Simulation summary

TiF$_2$Cl$_2$ in P2/c, no. 13, at 4.5 GPa / HSE06+D3(BJ) / average volume per atom: 16.4 Å³/atom
YPdHgGe2 in I-4m2 / hybrid DFT (HSE06) / compression modulus: 99 GPa
SrPtAs$_2$O$_8$ in C2/m, no. 12 / DFT (r2SCAN) (remark: without LO-TO splitting) / highest phonon wavenumber at q = 0 (without LO–TO splitting): 926 cm⁻¹
ordered Ga$_{0.8}$Al$_{0.2}$P$_{0.6}$As$_{0.4}$ in R3m, no. 160, +1.5% biaxial strain in the (10-10) plane / DFT (PBEsol) (remark: without LO-TO splitting) / highest phonon wavenumber at q = 0 (without LO–TO splitting): 414 cm⁻¹
NiPt2Rh in P4/mmm / DFT (r2SCAN) / electronic density of states near the Fermi level (within about 0.4 eV): 1.211 states/eV per atom / spin polarisation near the Fermi level: -35.89 % / Γ-point frequency of the computational cell's topmost phonon branch: 252.4 cm⁻¹ / max. atomic spin moment m$_s$: 0.991 μB / formation energy referenced to the Pm-3m phases of Ni$_3$Rh and Pt$_3$Rh: -59.44 meV/atom
Nb$_2$FePtSn$_2$ in I-42d, no. 122 / hybrid DFT (HSE06) / average volume per atom: 18.6 Å³/atom
KYIn2I5Cl in P1 / DFT (PBEsol) / direction-averaged optical dielectric constant: 4.499 / directionally averaged long-wavelength refractive index: 2.121
SrZrF6 in Fm-3m / hybrid DFT (HSE06) (remark: doubtful) / hole effective mass (harmonic mean over directions): 5.963 m₀
PdSnTe4 in C2/m / r2SCAN+D3(BJ) (remark: without LO-TO splitting) / highest phonon wavenumber at q = 0 (without LO–TO splitting): 189 cm⁻¹
hexagonal zinc(II) sulfide, +1.5% shear strain between [0001] and [1-100] / SG4 / softest optical mode frequency at q = 0 (negative if unstable): 65.46 cm⁻¹ / direction-averaged optical dielectric constant: 5.956 / directionally averaged long-wavelength refractive index: 2.441 [observed: unstrained ZnS (phase not stated): electronic permittivity = 5.07 (square of refractive index, labelled sodium D line), refractive index = 2.4 (at 532 nm)]
SrPd$_2$In in P6$_3$/mmc, no. 194 / hybrid DFT (HSE06) (remark: without LO-TO splitting) / highest phonon wavenumber at q = 0 (without LO–TO splitting): 177 cm⁻¹
SnCSi$_6$ in Pmm2, no. 25 / DFT (r2SCAN) / ρ: 3.351 g/cc / ⟨d$_{NN}$⟩: 2.193 Å / a-axis length: 3.701 Å / lattice parameter b: 7.580 Å / cell length c: 5.286 Å / average distance from Sn to its 4 nearest neighbors: 2.518 Å
Sc$_2$ZrN$_3$ in Immm, no. 71, -1% uniaxial strain along [010] / DFT (PBEsol) / softest optical mode frequency at q = 0 (negative if unstable): 218.8 cm⁻¹
K5LiO2Po in P4/mmm / PET-MAD-S 1.6 (machine-learned potential) / G$_H$: 11.48 GPa / Hill-averaged Young's modulus: 29.41 GPa / elastic stiffness coefficient c$_{11}$: 44.97 GPa / elastic stiffness coefficient c$_{12}$: 9.08 GPa / elastic stiffness coefficient c$_{13}$: 14.62 GPa / elastic stiffness coefficient c$_{33}$: 35.36 GPa
InSbS3 in Cmc21 / r2SCAN+rVV10 (remark: doubtful: it includes the strain energy of another functional's geometry) / formation energy per atom: -0.54 eV per atom
Co$_3$IrGeSi$_3$ in R3, no. 146 / PET-OMat-S (machine-learned potential) (remark: without LO-TO splitting) / highest phonon wavenumber at q = 0 (without LO–TO splitting): 393 cm⁻¹
Nb$_2$VBi in P4/mmm, no. 123 / OFR2 / average volume per atom: 18.3 Å³/atom
CaBeZnTe3 in P3m1 / PET-MAD-S 1.6 (machine-learned potential) / formation energy per atom: -0.78 eV per atom
RbCoSe$_2$ in I-4m2, no. 119 / OFR2 / electronic density of states near the Fermi level (within about 0.2 eV): 0.887 states/eV per atom
ScRhH$_6$ in R-3m, no. 166 / PET-OMat-S (machine-learned potential) / elastic stiffness coefficient c$_{44}$: 9.68 GPa / isotropic Poisson ratio (VRH): 0.311 / v$_L$ (polycrystal): 5.381 km s⁻¹ / v$_t$ (polycrystal): 2.816 km s⁻¹ / Debye temperature from elastic wave velocities: 481.9 K
ZrTaAg in P4/nmm / r2SCAN+SOC / average volume per atom: 19.2 Å³/atom
In$_2$PbBr$_6$ in R3, no. 146 / HSEsol / theoretical bandgap: 2.78 eV
chalcopyrite AgGaS2 in I-42d, +1.5% uniaxial strain along [001] / WC / average volume per atom: 21.3 Å³/atom [observed: unstrained AgGaS2 (I-42d): volume = 21.30 Å³/atom (diffraction)]
Cd$_3$InGa$_2$P$_3$Se$_3$ in Cm, no. 8 / hybrid DFT (HSE06) / average volume per atom: 25.1 Å³/atom